Computed values

| crystal | symmetry | case | theory | remark | result | experiment |
|---|---|---|---|---|---|---|
| ThS | Fm-3m | - | MS2 | - | a 5.677 Å | a = 5.683 Å (NaCl type, single crystal, X-ray diffraction) |
| 2H-tin disulfide | - | - | HSE06 hybrid DFT | - | a 3.660 Å; unit cell dimension c 7.018 Å | a = 3.649, c = 5.902 Å (CdI2 type, single crystal, X-ray diffraction) |
| geikielite (MgTiO3) | R-3 | - | LAK | - | average volume per atom 10.3 Å³/atom | volume 10.25 Å³/atom (diffraction) |
| perovskite rubidium manganese fluoride | Pm-3m, cubic | - | r2SCAN0 | - | calculated min. direct gap 6.90 eV | - |
| K2B4O7 | P-1 | - | r2SCANh | - | a 6.488 Å; unit cell dimension b 9.580 Å; unit cell dimension c 10.376 Å; α 89.35 degrees; crystallographic angle β 77.35 degrees; interaxial angle gamma 78.81 degrees | - |
| Rh2S3 | Pbcn | - | OFR2 | - | enthalpy of formation -0.59 eV per atom | formation enthalpy -243 kJ/mol (orthorhombic, 298 K) |
| Nd4InSbS9 | P4_32_12, tetragonal | - | LAK | - | average volume per atom 25.3 Å³/atom | volume 23.53 Å³/atom (293 K, diffraction) |
| thenardite-type cadmium orthosilicate | - | - | PBE+D3 | - | bulk modulus B 118 GPa | bulk modulus 119.5 GPa (thenardite structure, high-pressure structure refinement) |
| samarium aluminate (SmAlO3) | Pnma, orthorhombic | - | rev-vdW-DF2 | - | average volume per atom 10.6 Å³/atom | volume 10.46 Å³/atom (diffraction) |
| kagome Fe3Sn2 | - | - | r2SCAN+D3 | - | average volume per atom 16.1 Å³/atom | - |
| Ba2GdInSe5 | Cmc2_1, orthorhombic | - | HSE06+D3 | - | average volume per atom 28.5 Å³/atom | volume 29.57 Å³/atom (153 K, diffraction) |
| Tl3TaS4 | I-43m, cubic | cell and ions relaxed in r2SCAN+rVV10 | LAK | - | calculated bandgap energy 3.05 eV | optical gap 2.6 eV (optical transmittance edge) |
| B1 barium oxide | - | - | r2SCAN+D3 | - | enthalpy of formation -2.82 eV per atom | formation enthalpy -558 kJ/mol (298 K) |
| pyrochlore lanthanum hafnate | Fd-3m, cubic | - | r2SCAN+D4 | - | highest zone-center phonon frequency with LO-TO splitting 761 cm-1 | - |
| In(OH)3 | R-3 | - | RPBE | - | enthalpy of formation -1.11 eV per atom | In(OH)3 (Im-3): formation enthalpy -895.4 kJ/mol (298 K) |
| corundum-type vanadium sesquioxide | - | - | rev-vdW-DF2 | - | orientation-averaged shear modulus G 97.6 GPa; E (polycrystalline average) 254 GPa; isotropic Poisson's ratio 0.302; C11 304 GPa; C12 133 GPa; C13 180 GPa | shear modulus 80.18 GPa (α-Al2O3 type (trigonal), single crystal, 273 K, Hill average, ultrasonic pulse), Poisson's ratio 0.294 (α-Al2O3 type (trigonal), single crystal, 298 K, Hill average, ultrasonic pulse), C11 265 GPa (high-temperature metallic phase, 298 K), C12 71 GPa (trigonal, single crystal, 293 K, ultrasonic), C13 148 GPa (trigonal, single crystal, 293 K, ultrasonic) |
| K3YF6 | P21/c | - | r2SCAN+rVV10 | - | calculated min. direct gap 7.51 eV | - |
| C15 HfCo2 | Fd-3m, cubic | - | AM05 | - | net magnetic moment μ 0.15 μB per atom | - |
| inverse spinel magnesium ferrite | Imma, orthorhombic | - | r2SCAN+U, harmonic | with Born charges and ε∞ in PBEsol+U | highest zone-center phonon frequency with LO-TO splitting 703 cm-1 | - |
| lanthanum orthoferrite (LaFeO3) | - | - | DFT-LDA | - | Fe spin moment 2.12 Bohr magnetons | ordered moment 3.77 μB (powder, for Fe, time-of-flight neutron diffraction) |
| rock salt strontium selenide | Fm-3m, cubic | cell and ions relaxed in r2SCAN+rVV10 | mBJ | - | calculated bandgap energy 3.08 eV | band gap 3.81 eV (NaCl type, single crystal, 2 K, indirect, X conduction band to Gamma valence band) |
| diamond cubic Si | Fd-3m | - | r2SCAN meta-GGA | - | orientation-averaged shear modulus G 69.2 GPa; E (polycrystalline average) 168 GPa; isotropic Poisson's ratio 0.212; C11 169 GPa; C12 61.6 GPa; C13 61.6 GPa | shear modulus 65 GPa, Young's modulus 163 GPa, Poisson's ratio 0.23 (substrate, approximate), C11 166 GPa (diamond, ultrasonic wave propagation), C12 63.9 GPa (cubic, single crystal, 298 K), C13 67.4 GPa (single crystal, sample axes, axes 1 and 2 not cube axes, laser ultrasonics group velocity) |
| In4(P2S6)3 | P2_1/c, monoclinic | - | GGA-PBE | - | enthalpy of formation -0.37 eV per atom | - |
| ferruccite (sodium tetrafluoroborate) | Cmcm, orthorhombic | - | MS2 | - | average volume per atom 11.9 Å³/atom | volume 12.11 Å³/atom (diffraction) |